First-principles data

Pd6ZnSi in I4/mmm, (100) surface, 10.1 Å film; DFT-PBEsol; E_surf: 1.57 J m-2
Cd1 K1 Sn1 Te4 Tl1 (010) surface in I222, slab thickness = 4.2 Å; DFT-r2SCAN; E_surf: 0.21 J m-2
Hf3 Se8 Ta1 in P-3m1, neutral Se vacancy defect (VSe) (site 1 of 4), 36-atom supercell, elemental reference states; SevenNet-l3i5 (machine-learned potential) (remark: doubtful: it includes the strain energy of another functional's geometry); E_f: 2.78 eV
YNiAu in P21/c, (001) surface, 13.7 Å film; r2SCAN+rVV10; DOS within ~0.2 eV of E_F: 0.639 states/eV per atom
AlIn in Pmma; PET-MAD-S 1.6 (machine-learned potential); alloy formation energy referenced to the P63/mmc phases of aluminum and indium: 172.3 meV per atom
MgGa2 in P63/mmc, (0001) surface, 6.8 Å film; optB88-vdW (remark: doubtful: the cells may differ in a second way, such as a distortion that only some of them made, so their differences needn't come from the stated change); vacuum work function: 3.73 eV
HfZrN2 in P-6m2, C substituting for N, 25% C; DFT-PBEsol; DOS within ~0.4 eV of E_F: 0.259 states/eV per atom
Ag4 Pd1 Sr1 in P-6m2, neutral Ag on the Pd site (AgPd), 36-atom simulation cell; DFT-HSE06; DOS within ~0.4 eV of E_F: 0.276 states/eV per atom
rutile-type SiO2; HSEsol; computed minimum vertical band gap: 7.728 eV; vs observed: optical gap = 8.75 eV (single crystal, 290 K, optical absorption threshold)
Ga1 Mg1 Sr1 in Pnma; HSEsol; DOS within ~0.4 eV of E_F: 0.537 states/eV per atom
thortveitite-type In2Si2O7, substitutional Se on the In site (SeIn), 1/6 substitution; DFT-HSE06; computed E_gap (HOMO-LUMO): 2.120 eV; total magnetization of the cell: 1 Bohr magnetons; max. atomic spin moment m_s: 0.372 Bohr magnetons
S8 Sn1 Ti2 Zr1 in P3m1, substitutional Cl on the S site (ClS) (site 2 of 8), 1/24 substitution; rVV10 (remark: doubtful: the moment doesn't fit the electron count, so bands are partly filled on this k-mesh); total magnetization of the cell: 0.572 Bohr magnetons; max. atomic spin moment m_s: 0.074 Bohr magnetons
A15 Ta3Au, substitutional Fe on the Au site (FeAu), 1/8 substitution; HSE12s; DOS within ~0.4 eV of E_F: 0.849 states/eV per atom
S3 Zr2 (11-20) surface in R-3, slab thickness = 6.1 Å; DFT-r2SCAN; E_surf: 0.72 J m-2
Nb4 Pt1 (100) surface in Fmmm, slab thickness = 5.2 Å; SevenNet-l3i5 (machine-learned potential); E_surf: 1.92 J m-2
Mo1 S4 Te4 W3 in Cm, sheet, 2-layer slab; DFT (LDA); electron affinity (EA): 4.06 eV